Q: What does DFT-r2SCAN give for AlGa5N2P4 (P3m1) (biaxial ε_∥ = -1.6%, (11-20) plane)?
A: The a is 3.616 Å, the unit-cell edge length c is 17.63 Å, the volumetric mass density is 4.329 g/cm^3, the mean NN distance is 2.143 Å, the distance from phosphorus to the closest atom in its first coordination shell is 2.268 Å and the longest center-to-vertex distance in the P coordination polyhedron is 2.330 Å.

Q: What does DFT-r2SCAN give for RhPt3 (Pm-3m) (pressurized to 4 GPa)?
A: The a is 3.887 Å, the volumetric mass density is 19.45 g/cm^3, the mean NN distance is 2.749 Å, the distance from platinum to the closest atom in its first coordination shell is 2.749 Å, the longest center-to-vertex distance in the Pt coordination polyhedron is 2.749 Å and the relative change in volume ΔV/V_0 is -1.398 %.

Task: estimate the DFT-r2SCAN result for KAcSe2 (R-3m) (biaxial ε_∥ = -3%, (0001) plane).
Answer: a 4.439 Å, unit-cell edge length c 23.53 Å, volumetric mass density 5.261 g/cm^3, mean NN distance 3.167 Å, distance from potassium to the closest atom in its first coordination shell 3.359 Å and longest center-to-vertex distance in the K coordination polyhedron 3.359 Å

When TaS2 (hexagonal, P63/mmc) is measured, the density is 6.86 g/cm³.
Q: What does r2SCAN+D3(BJ) give for TaS2 (Cm)?
A: The a is 5.747 Å, the lattice constant b is 3.318 Å, the unit-cell edge length c is 6.405 Å, the volumetric mass density is 6.984 g/cm^3, the mean NN distance is 2.466 Å and the average distance d_avg from Ta to the 6 nearest atoms is 2.466 Å.

Task: estimate the DFT-PBEsol result for InTlCl3 (R3) (biaxial ε_∥ = +1.5%, (0001) plane).
Answer: a 7.664 Å, unit-cell edge length c 18.31 Å, volumetric mass density 4.551 g/cm^3, mean NN distance 2.711 Å, distance from chlorine to the closest atom in its first coordination shell 2.518 Å and longest center-to-vertex distance in the Cl coordination polyhedron 2.558 Å

Task: estimate the DFT-HSE06 result for Zn2Ge2P2SbAs (P1) (biaxial ε_∥ = +0.8%, (001) plane).
Answer: a 5.736 Å, lattice constant b 5.759 Å, unit-cell edge length c 6.831 Å, volumetric mass density 4.848 g/cm^3, mean NN distance 2.404 Å and distance from zinc to the closest atom in its first coordination shell 2.379 Å

In the lab, RuTi (Pm-3m) shows a = 3.06 Å.
Q: What does DFT-r2SCAN give for B2 RuTi (Pm-3m)?
A: The a is 3.066 Å, the volumetric mass density is 8.577 g/cm^3, the mean NN distance is 2.656 Å, the distance from titanium to the closest atom in its first coordination shell is 2.656 Å and the longest center-to-vertex distance in the Ti coordination polyhedron is 2.656 Å.

Q: What does DFT-r2SCAN give for Ni2PtSc (P4/mmm) (pressurized to 10 GPa)?
A: The a is 3.739 Å, the unit-cell edge length c is 3.707 Å, the volumetric mass density is 11.45 g/cm^3, the mean NN distance is 2.633 Å and the average distance from the Ni site to its 12 nearest neighbors is 2.636 Å.

Q: What does DFT-PBEsol give for Ta2Nb (I4/mmm)?
A: The a is 3.280 Å, the unit-cell edge length c is 9.828 Å, the volumetric mass density is 14.29 g/cm^3 and the mean NN distance is 2.831 Å.

Task: estimate the DFT-r2SCAN result for Ni4PtCo (P2/m).
Answer: a 3.587 Å, lattice constant b 3.583 Å, unit-cell edge length c 5.660 Å, volumetric mass density 11.76 g/cm^3, mean NN distance 2.491 Å and average distance d_avg from Pt to the 12 nearest atoms 2.554 Å

Q: What does DFT-r2SCAN give for LaPd2Ga (R-3m)?
A: The a is 4.409 Å, the unit-cell edge length c is 14.78 Å, the volumetric mass density is 8.437 g/cm^3 and the mean NN distance is 2.734 Å.

Q: What does r2SCAN+rVV10 give for Mo2STe3 (P-3m1)?
A: The a is 3.444 Å, the unit-cell edge length c is 27.57 Å, the volumetric mass density is 7.116 g/cm^3 and the mean NN distance is 2.623 Å.

Measurements on unstrained SnAuLa (LiGaGe-type hexagonal, P63mc) find a = 4.738, c = 7.863 Å (single crystal, 296 K, single-crystal XRD).
Q: What does DFT-r2SCAN give for SnAuLa (P63mc) (biaxial ε_∥ = +2%, (0001) plane)?
A: The a is 4.856 Å, the unit-cell edge length c is 7.841 Å, the volumetric mass density is 9.430 g/cm^3, the mean NN distance is 2.982 Å, the distance from tin to the closest atom in its first coordination shell is 2.885 Å and the longest center-to-vertex distance in the Sn coordination polyhedron is 2.885 Å.

Task: estimate the DFT-r2SCAN result for Ga6Ir2CeLa (Amm2) (biaxial ε_∥ = -1%, (001) plane).
Answer: a 6.010 Å, lattice constant b 6.013 Å, unit-cell edge length c 10.66 Å, volumetric mass density 9.322 g/cm^3, mean NN distance 2.596 Å and distance from lanthanum to the closest atom in its first coordination shell 3.167 Å

Q: What does DFT-r2SCAN give for RhAg2CsF6 (R-3)?
A: The a is 6.394 Å, the unit-cell edge length c is 14.96 Å, the volumetric mass density is 5.319 g/cm^3, the mean NN distance is 2.156 Å, the distance from silver to the closest atom in its first coordination shell is 2.336 Å and the longest center-to-vertex distance in the Ag coordination polyhedron is 2.614 Å.

Task: estimate the DFT-r2SCAN result for NiCoB2 (Amm2) (pressurized to 4 GPa).
Answer: a 2.959 Å, lattice constant b 2.878 Å, unit-cell edge length c 7.185 Å, volumetric mass density 7.556 g/cm^3, mean NN distance 1.922 Å and distance from cobalt to the closest atom in its first coordination shell 2.063 Å

Task: estimate the DFT-r2SCAN result for MoW2C3 (Cm).
Answer: a 7.581 Å, lattice constant b 2.912 Å, unit-cell edge length c 5.784 Å, volumetric mass density 13.31 g/cm^3, mean NN distance 2.194 Å and conventional-cell β 102.4 degrees

Q: What does DFT-r2SCAN give for Hg3Cd2S3Se2 (Imm2) (biaxial ε_∥ = +1.2%, (001) plane)?
A: The a is 4.308 Å, the lattice constant b is 4.312 Å, the unit-cell edge length c is 29.36 Å, the volumetric mass density is 6.582 g/cm^3, the mean NN distance is 2.586 Å and the distance from mercury to the closest atom in its first coordination shell is 2.577 Å.

Q: What does HSE06+D3 give for AlS (P63/mmc) (pressurized to 6 GPa)?
A: The a is 3.458 Å, the unit-cell edge length c is 14.84 Å, the volumetric mass density is 2.552 g/cm^3, the mean NN distance is 2.263 Å, the distance from sulfur to the closest atom in its first coordination shell is 2.263 Å and the longest center-to-vertex distance in the S coordination polyhedron is 2.263 Å.

In experiments on unstrained MgO (Fm-3m), the density is 3.58 g/cm³ (Irtran 5).
Q: What does DFT-r2SCAN give for h-BN-type MgO (biaxial ε_∥ = +0.75%, (11-20) plane)?
A: The a is 3.492 Å, the unit-cell edge length c is 4.206 Å, the volumetric mass density is 3.038 g/cm^3, the mean NN distance is 2.008 Å, the distance from oxygen to the closest atom in its first coordination shell is 2.008 Å and the longest center-to-vertex distance in the O coordination polyhedron is 2.103 Å.

Q: What does DFT-PBEsol give for VCsS2 (C2/c) ([010] axis strained uniaxially by -1%)?
A: The a is 7.345 Å, the lattice constant b is 12.14 Å, the unit-cell edge length c is 5.539 Å, the volumetric mass density is 3.585 g/cm^3, the mean NN distance is 2.554 Å and the distance from sulfur to the closest atom in its first coordination shell is 2.220 Å.

Task: estimate the DFT-r2SCAN result for AgMgCl3 (P-31m) (biaxial ε_∥ = +1.2%, (11-20) plane).
Answer: a 6.669 Å, unit-cell edge length c 6.177 Å, volumetric mass density 3.364 g/cm^3, mean NN distance 2.501 Å, distance from chlorine to the closest atom in its first coordination shell 2.496 Å and longest center-to-vertex distance in the Cl coordination polyhedron 2.532 Å

Task: estimate the DFT-r2SCAN result for ScRhPtAu (Pmmm).
Answer: a 3.894 Å, lattice constant b 4.032 Å, unit-cell edge length c 4.068 Å, volumetric mass density 14.04 g/cm^3 and mean NN distance 2.803 Å

Task: estimate the DFT-r2SCAN result for ZnMg5O6 (P-6m2) (biaxial ε_∥ = +2%, (11-20) plane).
Answer: a 3.512 Å, unit-cell edge length c 12.87 Å, volumetric mass density 3.492 g/cm^3, mean NN distance 2.006 Å, distance from magnesium to the closest atom in its first coordination shell 2.005 Å and longest center-to-vertex distance in the Mg coordination polyhedron 2.161 Å

Task: estimate the DFT-r2SCAN result for InV5 (Cmmm).
Answer: a 4.459 Å, lattice constant b 12.49 Å, unit-cell edge length c 3.120 Å, volumetric mass density 7.062 g/cm^3, mean NN distance 2.508 Å and average distance d_avg from In to the 14 nearest atoms 2.887 Å

Task: estimate the DFT-r2SCAN result for InCo2Cr (I4/mmm).
Answer: a 4.201 Å, unit-cell edge length c 5.938 Å, volumetric mass density 9.021 g/cm^3, mean NN distance 2.572 Å and average distance d_avg from In to the 8 nearest atoms 2.572 Å

Task: estimate the DFT-HSE06 result for Sn6SiO8 (F-43m).
Answer: a 10.37 Å, volumetric mass density 5.166 g/cm^3 and mean NN distance 1.937 Å

Task: estimate the DFT-r2SCAN result for Al3Ag (P4/nmm).
Answer: a 2.858 Å, unit-cell edge length c 15.92 Å, volumetric mass density 4.821 g/cm^3 and mean NN distance 2.827 Å

Q: What does DFT-r2SCAN give for NiBiIn4 (P4/mmm)?
A: The a is 4.431 Å, the unit-cell edge length c is 7.747 Å, the volumetric mass density is 7.935 g/cm^3, the mean NN distance is 2.781 Å and the average distance d_avg from Ni to the 8 nearest atoms is 2.693 Å.

Q: What does r2SCAN+D3(BJ) give for SnPtTe3S (P3m1) ([11-20] axis strained uniaxially by -0.5%)?
A: The a is 4.005 Å, the unit-cell edge length c is 11.38 Å, the volumetric mass density is 7.686 g/cm^3, the mean NN distance is 2.725 Å, the distance from sulfur to the closest atom in its first coordination shell is 2.699 Å and the longest center-to-vertex distance in the S coordination polyhedron is 2.705 Å.

Task: estimate the DFT-PBEsol result for In5N2PSbAs (Cm).
Answer: a 21.22 Å, lattice constant b 3.907 Å, unit-cell edge length c 5.633 Å, volumetric mass density 6.111 g/cm^3, mean NN distance 2.351 Å and conventional-cell β 105.1 degrees

Task: estimate the DFT-r2SCAN result for Na2LaScSeS3 (Pm) (+1% biaxial strain in the (010) plane).
Answer: a 7.092 Å, lattice constant b 4.016 Å, unit-cell edge length c 7.162 Å, volumetric mass density 3.507 g/cm^3, mean NN distance 2.764 Å and distance from selenium to the closest atom in its first coordination shell 2.780 Å